crystal  space group  system  functional  volume [Å³/atom]  experiment
MgNi8Zn11Ge4  #8  -  r2SCAN+rVV10  13.0  -
Bi4V2W2O17  #1  -  r2SCAN+U  14.2  -
Sr24B7N23  #99  -  DFT-r2SCAN  18.2  -
hcp cadmium  #194  -  DFT-r2SCAN  22.1  volume 21.59 Å³/atom (diffraction)
cadmium tin arsenide  #55  -  r2SCAN+rVV10  27.9  -
CsNb5O13  #11  -  DFT-r2SCAN  15.9  -
Mg2Zr  #164  -  DFT-r2SCAN  23.0  -
LaTh2ON3  R-3m  -  r2SCAN+rVV10  16.9  -
monoclinic NbTe2  C2/m  -  r2SCAN+rVV10  26.6  volume 26.20 Å³/atom (diffraction)
NiIr4  I4/m  -  DFT-r2SCAN  13.6  -
NdPt4In  C2221  no spin  DFT-r2SCAN  18.7  -
CsSc4Zr3N8  #166  -  DFT-r2SCAN  13.0  -
Sr4TiN4  P-43m  -  HSEsol  17.2  -
Cs4Bi2O5  P-1  -  r2SCAN+rVV10  25.7  -
Cu29Se4  P4mm  -  r2SCAN+rVV10  13.0  -
K2Sc6Te9  #164  -  r2SCAN+rVV10  30.2  -
In2P3N7  C2  -  DFT-r2SCAN  12.5  -
Rb2Li2HfTe4  #21  -  r2SCAN+rVV10  35.0  -
CsBiO2  #15  -  DFT-r2SCAN  24.6  -
Cs8Hf2Zr2Ti11GeO35Te  P1  -  DFT-r2SCAN  18.1  -
BaCuGe  #198  -  vdW-DF-cx  24.5  -
ZrMo3Co3NiSi4  P1  -  DFT-r2SCAN  12.6  -
Cs2LiPO4  F-43m  -  DFT-r2SCAN  16.5  -
ZnNiF6  R-3  -  r2SCAN+rVV10  10.7  -